Simulation summary

Sr3Al2O6 in No. 4 by HSE06, of the electrons alone, at long wavelengths => birefringence 0.030, refractive index 1.681 [measured: Sr3Al2O6 (Pa-3): refractive index 1.728 (powder, at 589 nm, grain immersion)]
MgPd2Sn2 in No. 164 by r2SCAN meta-GGA => mean ε2 of the transitions between bands from 800 to 2500 nm 18.7, mean absorption of a small sphere in water from 700 to 1350 nm 5.7 μm² per μm³, mean absorption of a small sphere in water from 400 to 700 nm 14.4 μm² per μm³
LuRuH3 in No. 63 by HSE06 hybrid DFT => theoretical least direct gap 1.10 eV, theoretical band gap with spin-orbit coupling 0.92 eV
YPtGa in Pnma by r²SCAN, from the Fermi surface => mean plasma frequency 4.00 eV
RbLaS4 in No. 125 by phonons at Γ and the response to a field (r²SCAN) => static permittivity, as AMSET was given it 9.1, polar phonon's effective energy 23 meV
CdBe3Se4 in No. 160 by HSE06 hybrid DFT => magnetic moment 0.00 μB/atom
HfMn6GaSn5 in No. 187 by r2SCAN meta-GGA => density 8.32 g/cm³, energy above competing phases 24 meV/atom, cohesive energy 3.57 eV/atom, states at Fermi level 0.59 per eV per atom
PbGa2Te4(001) slab in No. 66 by r²SCAN+rVV10 => surface energy 0.33 J/m2